First-principles data

r2SCAN predicts that the point defect Lu_Ti (site 2 of 2) in D024 Pt3Ti (substituted fraction x = 1/8) has a density of electronic states g(E) within roughly 0.4 eV on either side of the Fermi level of 0.439 states/eV per atom.
Experiment gives O10Sr4Ti3 (I4/mmm) a band gap of 3.39 eV (film, 49.3 nm, in the basal plane, ellipsometry and reflectivity). DD-r2SCANH gives O10Sr4Ti3 in I4/mmm a calculated largest eigenvalue gap in the neighborhood of the Fermi level of 3.892 eV and a calculated HOMO-LUMO energy gap ΔEHL of 3.892 eV.
HSEsol gives ThZn4 (100) in I4/mmm (film 4.2 angstroms in thickness) a calculated bandgap of 0.00 eV.
HSE06 gives CrO4Sc (110) in I41/amd (film 4.8 angstroms in thickness) (remark: doubtful: it includes the strain energy of another functional's geometry) a surface formation energy of 0.60 J/m2.
SCAN+rVV10 predicts that Al4Cu3 (11-20) in R3m (film 6.8 angstroms in thickness) (remark: doubtful: it includes the strain energy of another functional's geometry) has a surface formation energy of 1.40 J/m2.
HSE12s gives CdHg4Se2Te3 (11-20) in R3m (film 6.8 angstroms in thickness) a calculated bandgap of 1.50 eV.
HSE06 predicts that Ag2Al2La in P4/nmm has a density of electronic states g(E) within roughly 0.2 eV on either side of the Fermi level of 0.523 states/eV per atom.
PBEsol gives a (10-11)-oriented slab of Co2Ni2Pt (thickness: approx. 9 Å, indexing: ordered cell, substitution: Fe for outermost Co) a net magnetic moment μ of 1.16 μB/atom.
optB88-vdW predicts that the (11-20) surface of CaZnSbH in R-3m (6.5 Å film) (remark: doubtful: it includes the strain energy of another functional's geometry) has a surface formation energy of 0.69 J/m2.
r2SCAN+rVV10 gives the neutral point defect Sn_S (site 4 of 6) in Mo2S6Sn in P3m1 (36-atom cell, μi = μi(pure element)) a formation energy of 3.07 eV.
PBEsol predicts that Mg4In2N in I41/amd has a bulk modulus B of 63 GPa.
PBEsol predicts that Cl6NbRb in R-3 has a unit cell dimension a of 9.432 Å, a lattice parameter c of 8.547 Å, a theoretical density of 2.958 g/cc, a mean NN distance of 2.494 Å and an avg. NN distance (Cl) of 2.353 Å.
MVS gives a sheet of CdBr2 in R-3m (1 layer) an effective mass of electrons of 0.41 m0.
LDA gives a neutral Al interstitial in Ti3AlC in Cmcm (30-atom cell) a density of electronic states g(E) within roughly 0.4 eV on either side of the Fermi level of 0.699 states/eV per atom.
PBEsol predicts that HfN3VZr in Imm2 has a density of electronic states g(E) within roughly 0.2 eV on either side of the Fermi level of 0.474 states/eV per atom, a spin polarisation of the electronic states near the Fermi level of 20.66 % and a maximum spin magnetic moment on a single atom of 1.033 μB.
r2SCAN+D3(BJ) gives Zn3Al in P4/mmm a density of electronic states g(E) within roughly 0.2 eV on either side of the Fermi level of 0.288 states/eV per atom.
OFR2 predicts that Co2Sn3 (0001) in P63/mmc (film 12.6 angstroms in thickness) has a density of electronic states g(E) within roughly 0.2 eV on either side of the Fermi level of 0.702 states/eV per atom.
HISS gives AlCuNb (100) in I4mm (film 8.6 angstroms in thickness) a calculated bandgap of 0.00 eV.
r2SCAN predicts that CaRh8Sr3 in Cm has a unit cell dimension a of 9.368 Å, a length of lattice vector b of 5.408 Å and a lattice parameter c of 9.357 Å.
MS-PBEl predicts that an ultrathin sheet of HfS2Te2Zr in C2/m (3 monolayers) has a density of electronic states g(E) within roughly 0.2 eV on either side of the Fermi level of 0.133 states/eV per atom.
Experiment gives undoped CrI3 (C2/m) an optical gap of 1.14 eV (single crystal, 300 K, transmittance and reflectance). r2SCAN0 gives a neutral H interstitial in CrI3 in P-31m (24-atom cell) (remark: doubtful) a calculated largest eigenvalue gap in the neighborhood of the Fermi level of 0.875 eV and a calculated HOMO-LUMO energy gap ΔEHL of 0.875 eV.
HSE06 gives Ir4LiNa3Sn4Ti4 in P-43m a strong-absorption onset (α = 10 μm⁻¹) of 2.213 eV, a reflectance at 589 nm of 45.48 %, a real refractive index (589 nm) of 5.139, an imaginary part of the refractive index at 589 nm of 0.126, a real refractive index (193 nm) of 1.584 and an imaginary part of the refractive index at 193 nm of 2.368.
r2SCAN+D3(BJ)-ATM gives the point defect Hf_Ti (site 1 of 2) in Ba4O10Ti3 in Fmm2 (substituted fraction x = 1/6) a substitutional energy of -1.10 eV.
r2SCAN gives Mn substituting for Cu in Cu in Fm-3m (3.7% Mn) a unit cell dimension a of 3.595 Å, a ⟨d⟩ from the doped site to its 12 NNs of 2.561 Å and a per-atom volume change ΔV/V0 of 1.271 %.